Calculated properties

PBE+U run on Re₂Mn₄O₉ (P3̄c1, no. 165) finished: unit cell dimension a = 5.410 Å, lattice parameter c = 13.88 Å
PBEsol run on ordered Ga₀.₅Al₀.₅P₀.₈₇₅As₀.₁₂₅ (P3m1, no. 156), -1% uniaxial strain parallel to [0001] finished: unit cell dimension a = 3.874 Å, lattice parameter c = 25.19 Å, calculated density = 3.442 g/cm^3, average nearest-neighbor distance ⟨d_NN⟩ = 2.361 Å, shortest P–neighbor distance in the first coordination shell = 2.347 Å, maximum first-shell bond length around phosphorus = 2.366 Å
r2SCAN run on cubic K₂SnCl₆ finished: unit cell dimension a = 9.998 Å, calculated density = 2.722 g/cm^3, average nearest-neighbor distance ⟨d_NN⟩ = 2.684 Å, shortest Sn–X distance (X any atom) = 2.441 Å [observed: a = 10 Å (cubic), density 2.71 g/cm³ (cubic)]
PBEsol run on CoTi (Pm3̄m, no. 221) finished: unit cell dimension a = 2.941 Å, calculated density = 6.975 g/cm^3, average nearest-neighbor distance ⟨d_NN⟩ = 2.547 Å, shortest Co–X distance (X any atom) = 2.547 Å [observed: a = 2.986 Å (CsCl type)]
PBEsol run on TiCo₂Al (P4/mmm, no. 123) finished: unit cell dimension a = 4.059 Å, lattice parameter c = 2.898 Å, calculated density = 6.700 g/cm^3, average nearest-neighbor distance ⟨d_NN⟩ = 2.494 Å, shortest Ti–neighbor distance in the first coordination shell = 2.494 Å, maximum first-shell bond length around titanium = 2.494 Å
PBEsol run on Zn2Al3 (C2/m), +1% biaxial strain in the (100) plane finished: unit cell dimension a = 9.184 Å, length of lattice vector b = 2.832 Å, lattice parameter c = 6.969 Å, calculated density = 4.488 g/cm^3, average nearest-neighbor distance ⟨d_NN⟩ = 2.764 Å, shortest Al–neighbor distance in the first coordination shell = 2.760 Å
PBEsol run on antiperovskite Sc₃InN (Pm3̄m, no. 221) finished: unit cell dimension a = 4.420 Å, calculated density = 5.072 g/cm^3, average nearest-neighbor distance ⟨d_NN⟩ = 2.393 Å [observed: a = 4.448 Å (diffraction)]
PBE run on VHfCN (P4/mmm, no. 123), (001) biaxial strain, ε = +2% finished: unit cell dimension a = 3.220 Å, lattice parameter c = 4.290 Å, calculated density = 9.537 g/cm^3, average nearest-neighbor distance ⟨d_NN⟩ = 2.145 Å, shortest C–neighbor distance in the first coordination shell = 2.145 Å, maximum first-shell bond length around carbon = 2.277 Å
PBE+U run on CsBe₃MnF₉ (P6̄c2, no. 188) finished: unit cell dimension a = 7.001 Å, lattice parameter c = 10.07 Å
PBEsol run on TiTa₂NbCo₈ (P3m1, no. 156) finished: unit cell dimension a = 4.693 Å, lattice parameter c = 7.622 Å, calculated density = 11.13 g/cm^3, average nearest-neighbor distance ⟨d_NN⟩ = 2.458 Å
PBE run on ordered SnS₀.₅Se₀.₅, 2D form finished: unit cell dimension a = 4.137 Å, length of lattice vector b = 4.468 Å, average nearest-neighbor distance ⟨d_NN⟩ = 2.677 Å, vertical height h between the lowest and highest atoms = 8.485 Å, shortest S–neighbor distance in the first coordination shell = 2.613 Å, maximum first-shell bond length around sulfur = 2.713 Å
LDA run on ordered Zr₀.₅Ti₀.₅Si₀.₅Ge₀.₅ (Pmm2, no. 25) finished: unit cell dimension a = 3.700 Å, length of lattice vector b = 7.396 Å, lattice parameter c = 4.757 Å, calculated density = 6.118 g/cm^3, average nearest-neighbor distance ⟨d_NN⟩ = 2.604 Å
PBE run on NiSb₂O₄ (P4₂/mbc, no. 135) (remark: not the ground state) finished: unit cell dimension a = 8.446 Å, lattice parameter c = 6.076 Å, calculated density = 5.612 g/cm^3, average nearest-neighbor distance ⟨d_NN⟩ = 2.007 Å [observed: a = 8.367, c = 5.922 Å (tetragonal)]
PBE run on WTi₂VO₈ (Pmmm, no. 47), -1% uniaxial strain parallel to [100] finished: unit cell dimension a = 2.895 Å, length of lattice vector b = 6.617 Å, lattice parameter c = 6.748 Å, calculated density = 5.890 g/cm^3, average nearest-neighbor distance ⟨d_NN⟩ = 1.965 Å, shortest O–neighbor distance in the first coordination shell = 1.946 Å
PBE+D3(BJ) run on Zn₂Cd₃Sn₃O₈ (P4mm, no. 99) finished: unit cell dimension a = 4.025 Å, lattice parameter c = 15.87 Å, calculated density = 6.148 g/cm^3, average nearest-neighbor distance ⟨d_NN⟩ = 2.166 Å, shortest Sn–neighbor distance in the first coordination shell = 2.252 Å, maximum first-shell bond length around tin = 2.293 Å
PBE run on YAl5N6 (P3m1), +3% biaxial strain in the (11-20) plane finished: unit cell dimension a = 3.282 Å, lattice parameter c = 16.21 Å, calculated density = 3.461 g/cm^3, average nearest-neighbor distance ⟨d_NN⟩ = 1.968 Å, shortest Y–neighbor distance in the first coordination shell = 2.141 Å, maximum first-shell bond length around yttrium = 2.418 Å
PBE run on PbTi₂SnO₆ (P4/mmm, no. 123) finished: unit cell dimension a = 3.958 Å, lattice parameter c = 7.915 Å, calculated density = 6.932 g/cm^3, average nearest-neighbor distance ⟨d_NN⟩ = 2.139 Å, shortest Sn–neighbor distance in the first coordination shell = 2.785 Å, maximum first-shell bond length around tin = 2.799 Å
PBE run on 2H-CuInO2 (P63/mmc) finished: unit cell dimension a = 3.360 Å, lattice parameter c = 11.64 Å, calculated density = 6.138 g/cm^3, average nearest-neighbor distance ⟨d_NN⟩ = 1.938 Å, shortest Cu–neighbor distance in the first coordination shell = 1.846 Å, maximum first-shell bond length around copper = 1.846 Å
PBE run on SnSi5C6 (P3m1), +2.25% biaxial strain in the (0001) plane finished: unit cell dimension a = 3.248 Å, lattice parameter c = 15.61 Å, calculated density = 3.858 g/cm^3, average nearest-neighbor distance ⟨d_NN⟩ = 1.914 Å, shortest C–neighbor distance in the first coordination shell = 1.863 Å, maximum first-shell bond length around carbon = 2.080 Å
PBE run on Ti₂MoIrSi₄ (Pm, no. 6), (001) biaxial strain, ε = -1.5% finished: unit cell dimension a = 4.768 Å, length of lattice vector b = 3.797 Å, lattice parameter c = 6.329 Å, calculated density = 7.194 g/cm^3, average nearest-neighbor distance ⟨d_NN⟩ = 2.451 Å, shortest Mo–neighbor distance in the first coordination shell = 2.464 Å
PBEsol run on BC₂N (Pmm2, no. 25) finished: unit cell dimension a = 2.525 Å, length of lattice vector b = 2.550 Å, lattice parameter c = 3.627 Å, calculated density = 3.472 g/cm^3, average nearest-neighbor distance ⟨d_NN⟩ = 1.544 Å
PBE run on AlIn4GaSe6, sheet finished: unit cell dimension a = 6.923 Å, average nearest-neighbor distance ⟨d_NN⟩ = 2.558 Å, vertical height h between the lowest and highest atoms = 5.171 Å
PBE run on AlPO₄ (P2₁, no. 4), (010) biaxial strain, ε = -3% finished: unit cell dimension a = 4.934 Å, length of lattice vector b = 8.517 Å, lattice parameter c = 5.007 Å, calculated density = 2.211 g/cm^3, average nearest-neighbor distance ⟨d_NN⟩ = 1.573 Å, shortest Al–neighbor distance in the first coordination shell = 1.742 Å [observed: unstrained AlPO4 (trigonal, P3121): density 2.56 g/cm³ (single crystal, 298 K)]
PBE run on alpha-GeTe (R3m, no. 160) finished: unit cell dimension a = 4.218 Å, lattice parameter c = 10.85 Å, calculated density = 5.967 g/cm^3, average nearest-neighbor distance ⟨d_NN⟩ = 2.849 Å [observed: a = 4.173, c = 10.691 Å (300 K, diffraction), density 6.14 g/cm³]